formula & space group & case & theory & remark & result & measured \\
\hline
Ga$_2$CS & I$\bar{4}$2d & -1.2% isotropic strain within the (100) plane & r2SCAN & - & static permittivity 12 & - \\
zirconium oxide & C2/m & cell parameters taken from SnO$_2$ & PBEsol & without LO-TO splitting & top optical phonon 783 cm-1 & unstrained ZrO2 (monoclinic, P21/c): highest zone-centre phonon = 753 cm⁻¹ (powder, Raman spectroscopy) \\
B20 CoSi & P213 & +3% uniaxial strain along [111] & r2SCAN & - & volume 11 Å³/atom & - \\
NaPtPS4 & I4/mcm & - & r2SCAN & without LO-TO splitting & top optical phonon 578 cm-1 & - \\
hexagonal barium bromide & P$\bar{6}$2m & uniaxially strained by +3% along [1$\bar{1}$00], zero transverse strain & PBEsol & - & static permittivity 14 & - \\
K$_2$CrOCl$_5$ & Cm & - & PBEsol & - & largest spin moment on one atom 0.851 μB & - \\
Mg$_2$SrS$_3$ & P$\bar{3}$m1 & - & TASK & - & mean electron mass 0.48 m_e & - \\
zirconium mononitride & P$\bar{6}$2m & -1.2% isotropic strain within the (0001) plane & r²SCAN-L & - & volume 13 Å³/atom & unstrained ZrN (Fm-3m): volume = 11.99 Å³/atom (diffraction) \\
IrCoNi2Si2 & P4mm & on the lattice of IrPdNi2Si2 & SevenNet-l3i5 (machine-learned potential) & - & lowest optical phonon at the zone centre (negative if imaginary) 92.17 cm⁻¹ & - \\
AgMnInTe$_3$ & P1 & - & PET-OMat-S (machine-learned potential) & - & energy of formation -0.2 eV/atom & - \\
cesium lead tribromide & Cmcm & - & r2SCAN & - & lowest optical phonon at the zone centre (negative if imaginary) 24.20 cm⁻¹; mean electronic relative permittivity 3.778; long-wavelength refractive index (mean over directions) 1.944 & - \\
strontium sulphide & R3m & - & MS1 & - & volume 28 Å³/atom & SrS (Fm-3m): volume = 27.27 Å³/atom (diffraction) \\